Calculated properties

RuCrP (space group Pnma, No. 62), under biaxial strain of +2.4% in the (001) plane, other dimensions fixed by r²SCAN => net magnetization 0.00 μ_B/atom
Al₃Ni₄MgCa₂ (space group P4̄m2, No. 115), [001] axis strained uniaxially by +1.6% by v2-sregTM => computed band gap 0.00 eV
PbNa₂I₄ (space group Imma, No. 74), Imma-type order, 62% pairs of dissimilar atoms by PBEsol => harmonic mean of the directional hole effective masses 0.148 m_e, relative energy E_rel (reference: Cmmm ordering) 51.35 meV per atom
NaMoIn2F6 (space group P4/mmm), P4/mmm order with 33% unlike pairs by TPSSh => net magnetization 0.30 μ_B/atom
C₅P₄ (space group R3c, No. 161) by PET-MAD-S 1.6+D3(BJ) (machine-learned potential) => shear modulus (VRH average) 3.85 GPa, E_VRH 8.99 GPa, elastic constant C11 11.17 GPa, elastic constant C12 2.81 GPa, elastic constant C13 1.75 GPa, elastic constant C33 6.91 GPa
CaNaP (space group F4̄3m, No. 216) by PBEsol => median photon energy hν for optical transitions 4.051 eV, Hill-averaged Poisson ratio 0.242, aggregate compressional wave velocity VP 5.942 km s⁻¹, speed of sound (shear waves, polycrystal) 3.468 km s⁻¹, Debye temperature from elastic constants 390.4 K
LiGaSe₂ (lithium selenogallate) (space group P4̄m2, No. 115) by PBEsol (remark: without LO-TO splitting) => highest optical phonon frequency at Γ 377 cm-1
AlRuCaBaO₆ (space group F4̄3m, No. 216) by MVS (remark: not the ground state) => maximum local spin moment 2.006 μ_B
La4Pt3Au (space group Pmm2) by HSE06 => D(E) averaged from about 0.2 eV below to about 0.2 eV above EF 0.610 states/eV per atom
MnHg₄Se₄Te (space group I4̄, No. 82) by PET-OMat-S (machine-learned potential) => softest optical mode frequency at q = 0 (negative if unstable) 20.15 cm-1
AlAg₂NaCl₆ (space group R3, No. 146), +2.4% isotropic strain within the (101̄0) plane by HSE06+BSE => exciton binding energy (lowest direct state) 0.809 eV, BSE refractive index at 589 nm 1.899
BaPtCdGa2 (space group I-4m2), -1.5% uniaxial strain along [110] by r²SCAN => V/N 23.0 Å3/atom
stannite CZGS (space group I4̄2m, No. 121) by PBEsol => mass per unit volume 4.486 g cm⁻³, mean NN distance 2.268 Å; vs expt.: density = 4.354 g/cm³ (stannite, 300 K, X-ray)
Y2CAt2 (space group P-3m1), on the lattice of In2CAt2 by OFR2 => D(E) averaged from about 0.2 eV below to about 0.2 eV above EF 0.086 states/eV per atom
SnGe₅Te₆ (space group P2/m, No. 10) by r²SCAN => V/N 27.5 Å3/atom
Hf2FeCo2 (space group Immm) by SevenNet-l3i5 (machine-learned potential) => shear modulus (VRH average) 30.25 GPa, E_VRH 85.76 GPa, Hill-averaged Poisson ratio 0.417, aggregate compressional wave velocity VP 4.284 km s⁻¹, speed of sound (shear waves, polycrystal) 1.614 km s⁻¹, Debye temperature from elastic constants 220.2 K
MgYAu2 (space group Amm2) by HSE06 => aggregate compressional wave velocity VP 3.344 km s⁻¹, speed of sound (shear waves, polycrystal) 1.549 km s⁻¹, Debye temperature from elastic constants 185.5 K
GaS (space group R-3m), -2% biaxial strain in the (10-10) plane by HSE06+D3 => V/N 21.3 Å3/atom; vs expt.: unstrained GaS (P63/mmc): volume = 21.57 Å³/atom (diffraction)
Cu₅NiRh₄ (space group P3m1, No. 156), under biaxial strain of +1% in the (0001) plane, other dimensions fixed by HISS => D(E) averaged from about 0.2 eV below to about 0.2 eV above EF 0.280 states/eV per atom, spin polarisation in the vicinity of the Fermi level -11.24 %, maximum local spin moment 1.437 μ_B
ScHfAl4 (space group F-43m) by MN12-L => D(E) averaged from about 0.2 eV below to about 0.2 eV above EF 0.305 states/eV per atom
ScTi5N6 (space group C2/m) by mTASK => D(E) averaged from about 0.4 eV below to about 0.4 eV above EF 0.339 states/eV per atom
ordered Mg₀.₂₅Hg₀.₇₅S (space group R3m, No. 160) by MACE-MPA-0 (machine-learned potential) => formation energy -0.45 eV/atom
W2Mo (space group Cmcm), +2.4% biaxial strain in the (001) plane by PBEsol => D(E) averaged from about 0.2 eV below to about 0.2 eV above EF 0.515 states/eV per atom, strain-induced change in total energy 27.32 meV per atom, average in-plane stress (σxx + σyy)/2 (tensile > 0) 11.15 GPa
wurtzite ZnS (space group P63mc), -1.5% biaxial strain in the (11-20) plane by Stillinger-Weber (force field) => strain-induced change in total energy 2.942 meV per atom, average in-plane stress (σxx + σyy)/2 (tensile > 0) -1.693 GPa